Within TPSS, a neutral arsenic-on-antimony antisite defect in SrAg4AsSb [R3m, rhombohedral] (supercell size: 28 atoms) is found to have an electronic DOS in a window of about ±0.4 eV centered on the Fermi energy of 0.144 states/eV per atom.
The (11-20) surface of In5PAs2Sb2 [R3m] (6.7 Å film) was studied in PET-MAD-S 1.6 (machine-learned potential), where its surface energy per unit area equals 0.55 J/m^2.
Within PET-OMat-S (machine-learned potential), PbSi2Ge2C5 [R3m, rhombohedral] is found to have a single-crystal elastic constant C44 of 119.6 GPa, a highest Gamma-point phonon wavenumber of the calculated cell of 836.9 1/cm and a formation energy referenced to the R3m phases of PbSi4C5 and PbGe4C5 of 18.61 meV/atom.
the TaNbO5(100) surface [Pmn2_1, orthorhombic] (5.8 Å thick) was studied in GGA-PBE (remark: doubtful: it includes the strain energy of another functional's geometry), where its surface energy per unit area equals 0.64 J/m^2.
Within GGA-PBEsol, ordered Sc0.8In0.2N [C2/m, monoclinic] is found to have a computed widest band gap in the vicinity of the Fermi level of 0.685 eV and a computed HOMO-LUMO energy gap ΔEHL of 0.685 eV.
the lithium aluminum disulfide(11-20) surface [R3m, rhombohedral] (5.6 Å thick) was studied in GGA-PBEsol, where its EA equals 4.18 eV.
Measurements on bulk ZrO2 (monoclinic, P21/c) find a smallest direct gap of 5.3 eV (electron energy loss spectroscopy). Within LDA, the (001) surface of rutile-type ZrO2 [P42/mnm] (8.1 Å film) is found to have a computed direct band gap of 3.080 eV.
A neutral selenium-on-sulfur antisite defect in ordered ZnSe0.25S0.75 [P-43m, cubic] (32-atom simulation cell, with respect to the elemental phases) was studied in MACE-MPA-0 (machine-learned potential), where its formation enthalpy equals 0.22 eV.
Within PBEsol+D3(BJ), ordered Na0.75Li0.25H [Pm-3m, cubic] is found to have an electron effective mass of 0.64 m₀.
A neutral Sn-on-Ga antisite in Ag9Ga2Sn [P-3] (36-atom cell, from the pure elements) was studied in r²SCAN, where its formation enthalpy equals 0.11 eV.
Within GGA-PBEsol, the ordered ZnS0.5Se0.5(11-20) surface [P3m1, trigonal] (5.8 Å thick) is found to have an ionization energy of 6.07 eV.
the ordered Sc0.6In0.4N(100) surface [C2/m, monoclinic] (9.2 Å thick) was studied in PET-OMAD-S (machine-learned potential), where its surface energy per unit area equals 2.48 J/m^2.
A neutral phosphorus-site vacancy (site 1 of 6) in InGa3B2P6 [P3m1, trigonal] (supercell size: 36 atoms) was studied in r²SCAN, where its computed HOMO-LUMO energy gap ΔEHL equals 0.000 eV.
Within GGA-PBEsol, FeGe2TaO6 [Fm-3m, cubic] is found to have a magnetization M of 0.10 μB per atom.
Within WC, the hexagonal close-packed aluminum(0001) surface (9.4 Å thick) (remark: doubtful) is found to have an electronic DOS in a window of about ±0.2 eV centered on the Fermi energy of 0.503 states/eV per atom.
Within PBE+D3, Sb substituting for As (next to 4 In) in In3Ga3P4As2 [P3m1] (1 in 6) is found to have a computed HOMO-LUMO energy gap ΔEHL of 0.000 eV.